| compound | symmetry | case | theory | remark | result | measured |
|---|---|---|---|---|---|---|
| tetragonal O6Ta2V | P42/mnm, no. 136 | - | r2SCAN | - | energy to sulfide it with H2S 0.26 eV per H₂S | - |
| tetragonal Gd4Te7 | P-4m2, no. 115 | - | HSE06 | - | computed band gap 0.00 eV | - |
| hexagonal MnS16W7 | P-6m2, no. 187 | - | HSE06+D3 | - | net magnetic moment 0.05 μB per atom | - |
| trigonal CaF6Ni2 | P-31m, no. 162 | (11-22) surface | r2SCAN | - | surface energy 0.77 J/m² | - |
| trigonal Cl2NTb2 | P-3m1, no. 164 | - | vdW-DF3-opt2 | 4f moments left out | net magnetic moment 0.00 μB per atom | - |
| rhombohedral C2CaF6O6S2 | R-3, no. 148 | - | a hybrid's calculation of manganese's light (HSE06 ΔSCF on r²SCAN+U's structure, scaled to measurement) | - | energy of Mn²⁺'s emission 2.099 eV | - |
| wurtzite AlAs | P63mc | - | HSE06 | - | computed band gap 2.40 eV | AlAs (F-43m): band gap 2.16 eV (298 K) |
| AgAl5Se8 | F-43m | - | DD-r²SCANH with spin-orbit coupling | - | excess of the least direct gap over the band gap by DD-r2SCANH 0.00 eV | - |
| triclinic S12Ti7 | P-1, no. 2 | - | r2SCAN | - | formation energy -1.57 eV per atom | - |
| tetragonal Cu2O2Sr | I41/amd, no. 141 | - | r²SCAN+rVV10 | - | shear modulus 30 GPa; Young's modulus 82 GPa | - |
| monoclinic LaNaO3Pd | C2/m, no. 12 | (001) surface | r2SCAN | - | surface energy 0.45 J/m² | - |
| monoclinic Al2Cu2S3Se | C2, no. 5 | - | r²SCAN, averaged at 300 K, over all directions | - | mean hole mass 1.18 mₑ | - |
| triclinic Ca2O10Si2TiZr | P-1, no. 2 | - | HSE06 | - | formation energy -3.23 eV per atom | - |
| orthorhombic MoSc2 | Cmcm, no. 63 | - | r2SCAN | - | largest atomic moment 0.87 μB; magnetisation 0.00 T; size of the spin polarisation at Fermi level 0.00 %; lead of parallel spins over the best other order -16 meV per magnetic atom | - |
| monoclinic O5ScTi2 | C2/c, no. 15 | (112) surface | r2SCAN | - | work function 3.95 eV | - |
| tetragonal CsNaTe | P4/nmm, no. 129 | (001) surface | the study of adsorption in HSE06+D4 (starting from r²SCAN+rVV10's structures) | - | adsorption energy of H by HSE06+D4 1.64 eV | - |